First-principles data

## tetragonal NaGaTe2 in I4/mcm
DFT (r2SCAN) results
magnetic moment: 0.00 μB/atom

## monoclinic CsInTe2 in C2/c
DFT-PBE results
magnetic moment: 0.00 μB/atom

## trigonal MnFe2Co3 in P-3m1
DFT (r2SCAN) results
formation energy: -0.23 eV/atom

## monoclinic RuOsTe4 in P2/m, species: H2O, start: crystal
DFT (r2SCAN) results
energy given off on taking up H2O: 0.65 eV per molecule
mass that the first step takes up as H2O: 0.0 %

## hexagonal Mo3S4 in P63/m
DFT (r2SCAN) results
density: 5.37 g/cm³
energy above competing phases: 110 meV/atom
cohesive energy: 4.83 eV/atom
states at Fermi level: 0.52 per eV per atom
experiment: Mo3S4 (R-3): density 5.2 g/cm³ (X-ray density from lattice parameters)

## orthorhombic Ca2CoO4 in Pnma
r2SCAN+U results
calculated band gap: 1.93 eV

## BiFeF6 in R-3
r2SCAN+U results
volume: 15.2 Å³/atom

## tetragonal VIr5P in P4/mmm
DFT (r2SCAN) results
density: 17.59 g/cm³
energy above competing phases: 39 meV/atom
cohesive energy: 6.72 eV/atom
states at Fermi level: 0.37 per eV per atom

## LiAl2SbO6 in R3
DFT (r2SCAN) results
density: 4.86 g/cm³
cohesive energy: 5.35 eV/atom

## PtSiS in Pc
r2SCANh results
calculated least direct gap: 2.03 eV
density: 8.59 g/cm³

## hexagonal Ti3Fe3SiAs2 in P-62m, transition: Néel
PBE linear response results
Curie-Weiss temperature by linear response: 152 K

## dolomite-type MgCd(CO3)2
hybrid DFT (HSE06) results
magnetic moment: 0.00 μB/atom

## orthorhombic Sr2PoTe4 in Cmmm
r2SCAN+rVV10 results
magnetic moment: 0.00 μB/atom

## orthorhombic IrPSe in Pmn21
hybrid DFT (HSE06) results
calculated least direct gap: 2.18 eV

## rhombohedral Y2Co15Cu2 in R-3m
DFT (r2SCAN) results
formation energy: -0.05 eV/atom

## Li4CuOF4 in P4/nmm
DFT (r2SCAN) results
density: 3.63 g/cm³
cohesive energy: 4.30 eV/atom

## rhombohedral Cr2CCl2 in R-3m
r2SCAN+rVV10 results
formation energy: -0.88 eV/atom

## tetragonal CeCoSi in P4/nmm
DFT-PBE results
density: 6.88 g/cm³
energy above competing phases: 6 meV/atom
cohesive energy: 5.31 eV/atom
states at Fermi level: 1.44 per eV per atom

## trigonal Rb3NaCr2O8 in P-3m1, spin-unpolarized
DFT (r2SCAN) results
formation energy: -2.14 eV/atom

## SrN2 in I4/mmm
DFT-PBE results
magnetic moment: 0.00 μB/atom

## tetragonal Pb2InI5 in I4/mcm
hybrid DFT (HSE06) results
calculated band gap: 2.41 eV

## orthorhombic La3Sn2Si in Cmcm
DFT (r2SCAN) results
magnetic moment: 0.00 μB/atom

## orthorhombic Ca2NbO4 in Cmmm
hybrid DFT (HSE06) results
calculated band gap: 0.82 eV

## CuAu-ordered AISe
r2SCAN+rVV10 results
magnetic moment: 0.00 μB/atom

## tetragonal Pb2VO4 in I4/mmm
DFT (r2SCAN) results
density: 9.00 g/cm³
cohesive energy: 4.87 eV/atom

## triclinic PbZr5Te3Se in P1, spin-unpolarized
DFT (r2SCAN) results
density: 7.84 g/cm³
cohesive energy: 4.94 eV/atom
states at Fermi level: 0.817 per eV per atom

## cubic BaReO3 in Pm-3m
DFT (r2SCAN) results
density: 9.34 g/cm³
cohesive energy: 5.93 eV/atom

## monoclinic Rb2Ti5O8N2 in Cm
r2SCAN+rVV10 results
bulk modulus: 88 GPa

## rhombohedral Bi2Ge3Te6 in R3m, start: r²SCAN
GW (G0W0 from r2SCAN) results
calculated band gap: 0.51 eV
experiment: Bi2Ge3Te6 (R-3m): band gap 0.24 eV (0 K, intrinsic conductivity against temperature)

## hexagonal vanadium(II) sulfide in P63/mmc
DFT (r2SCAN) results
magnetic moment: 0.00 μB/atom

## tetragonal BaTh2PN5 in I4/mcm
DFT (r2SCAN) results
volume: 14.6 Å³/atom

## SbOF in P213
DFT-PBE results
density: 4.83 g/cm³
energy above competing phases: 119 meV/atom
cohesive energy: 3.98 eV/atom